Q: What does VASP (PBE) give for NbN/HfO2 (2.5 nm)/SiO2 (0.4 nm) with 3 N in the oxygen plane and 4 Re in the contact plane?
A: The threshold voltage is 0.162 V, the log₁₀ of the gate dielectric leakage is -4.65 A/cm², the 2D carrier density in the channel is 9.66 10¹²/cm² and the gate effective work function is 4.36 eV.

Task: estimate the r²SCAN result for orthorhombic AuAgPd (#44).
Answer: formation energy from the elements -0.11 eV/atom

Q: What does r²SCAN give for Si: silicon with 3 N added and 1 Si removed, in charge state +1, structure b19035?
A: The energy relative to the initial configuration is -1.79 eV.

Q: What does r2SCAN+rVV10 give for rhombohedral BaPbB2O6 (#148)?
A: The mass density is 5.66 g cm⁻³, the decomposition energy (negative if stable) is 6 meV/atom and the energy of cohesion is 5.87 eV/atom.

Q: What does our DFT code (r2SCAN) give for c-AlN with 10^15 cm⁻³ of Mg incorporated during growth (1100 °C, anion share 0.8, 10^−1 bar hydrogen) and a subsequent anneal at 1100 °C (remark: hydrogen from H2 or its compound with the anion, whichever gives it the lower chemical potential; an upper limit)?
A: The log10 of the compensating charge density in cm⁻³ is 12.

Q: What does r2SCAN+D4 give for tetragonal BiLaO2Te (#107)?
A: The mass density is 8.00 g cm⁻³ and the decomposition energy (negative if stable) is 40 meV/atom.

Task: estimate the HSE result for trigonal Mg2TlNaCl6 (#162).
Answer: calculated lowest direct bandgap 5.72 eV

Task: estimate the HSE (33% exchange) defect energies with mass action result for phosphorus-doped ZnTe with a dopant concentration of 10^17.05 cm⁻³, annealed at 400 °C after growth at 900 °C, an anion share of 0.4 and a hydrogen partial pressure of 10^0 bar (remark: in holes, at the solubility limit).
Answer: log₁₀(doping limit/cm⁻³) 19.21

Q: What does r²SCAN give for cubic Pd7Rh6Th4 (#229)?
A: The mass density is 12.38 g cm⁻³, the decomposition energy (negative if stable) is 84 meV/atom, the energy of cohesion is 5.77 eV/atom and the DOS(E_F) is 0.80 per eV per atom.

Q: What does GGA-PBE give for CrB-type GaLa (#63)?
A: The formation energy from the elements is -0.59 eV/atom.

Q: What does GGA-PBE give for the (311) surface of LaAu (Fm-3m)?
A: The workfunction is 3.06 eV.

Task: estimate the r²SCAN result for monoclinic TaYON2 (#9).
Answer: mass density 8.24 g cm⁻³, decomposition energy (negative if stable) 34 meV/atom and energy of cohesion 7.11 eV/atom

Q: What does r2SCAN+rVV10 give for monoclinic HgBiO2Cl (#15)?
A: The net magnetic moment μ is 0.00 μB per atom.

Q: What does Serenity (CCSD(T)-in-PBE projector embedding) give for SiH3OH adsorbed on a Ge–Ge dimer of the Ge(100) surface?
A: The non-dissociative binding energy is 0.648 eV, the H-shift barrier is 0.342 eV, the binding energy of the dissociated molecule is 2.44 eV and the energy released on dissociation is 1.79 eV.

Q: What does r²SCAN give for a (131)-oriented surface of orthorhombic NiTbSi2 (#63) (no spin)?
A: The workfunction is 4.04 eV.

Q: What does GGA-PBE give for a (0001)-oriented surface of rhombohedral Rh6Ce2Ba (#166)?
A: The γ_surf is 0.57 J/m².

Q: What does r²SCAN give for lithiated spinel CoLiO2?
A: The shear elastic modulus is 110 GPa and the modulus of elasticity is 273 GPa.
As measured, CoLiO2 (R-3m) has a shear modulus of 80 GPa (pulse-echo ultrasound) and a Young's modulus of 191 GPa (nanoindentation).

Q: What does GGA-PBE give for a (10-12)-oriented surface of hexagonal AuCaSb (#194)?
A: The γ_surf is 0.47 J/m².

Task: estimate the VASP (PBE, rigid bands) result for the H/Ge5/H slab at an electron doping level of 5×10¹² cm⁻².
Answer: electric-field-induced change in E_g -42 meV

Task: estimate the r²SCAN result for orthorhombic Ru2SmCP (#63).
Answer: formation energy from the elements -0.77 eV/atom

Q: What does GGA-PBEsol give for Si-face 3C-SiC(111) with 1/3 ML each of CH3, H and P under +1% strain (remark: counted from the hydrogen-terminated face)?
A: The change in surface stress (Δf) is 2.10 N/m.

Q: What does r²SCAN give for monoclinic Th7As4O8 (#10)?
A: The formation energy from the elements is -3.07 eV/atom.

Task: estimate the HSE result for zinc-blende BeSe.
Answer: calculated lowest direct bandgap 5.44 eV
In experiments on it, the smallest direct gap is 5.5 eV (zincblende, direct gap at zone centre).

Task: estimate the an independent-particle absorption spectrum with spin-orbit coupling (PBE, with HSE06's shift) result for orthorhombic ThTeF2 (#59) (gap: HSE06, wavelength: 589, thickness: 500).
Answer: calculated SOC-included offset of the absorption edge above E_g 0.09 eV, variation of the optical absorption onset with polarisation (SOC included) 0.07 eV, linear absorption coefficient at a wavelength of 589 nm including spin-orbit effects 5.79 per μm, maximum theoretical photovoltaic efficiency of a 500 nm thick absorber layer including spin-orbit coupling 22.3 %, SOC-included refractive index at a wavelength of 589 nm 3.33 and optical birefringence at λ = 589 nm with spin-orbit interaction 0.796

Task: estimate the GGA-PBE result for trigonal Pt6Ni2Nb (#162).
Answer: formation energy from the elements -0.31 eV/atom

Q: What does r²SCAN give for a (10-10)-oriented surface of rhombohedral Au3P2 (#166)?
A: The γ_surf is 0.87 J/m².

Q: What does r²SCAN give for rhombohedral RbAlSe2O6 (#166)?
A: The net magnetic moment μ is 0.00 μB per atom.

Task: estimate the r²SCAN result for tetragonal NiGdSb2 (#129).
Answer: net magnetic moment μ 0.00 μB per atom

Q: What does HSE give for orthorhombic Zn3S2Cl2 (#47)?
A: The calculated bandgap energy is 4.08 eV.

Q: What does PET-MAD (on structures that it relaxed, not DFT) give for the (011) surface of La2Ni2Zn (Immm)?
A: The energy barrier for dissociating gaseous NH3 on the surface from a machine learning force field (MLFF), with structures optimised by the same model is 0.00 eV and the activation energy for NH3* dissociation (ML potential energies and geometries) is 0.34 eV.

Task: estimate the r²SCAN result for a (110)-oriented surface of marcasite-type OsP2.
Answer: γ_surf 2.12 J/m²

Q: What does two-component LDA give for hexagonal FeYO3 (#194)?
A: The positron lifetime in the defect-free lattice is 154 ps.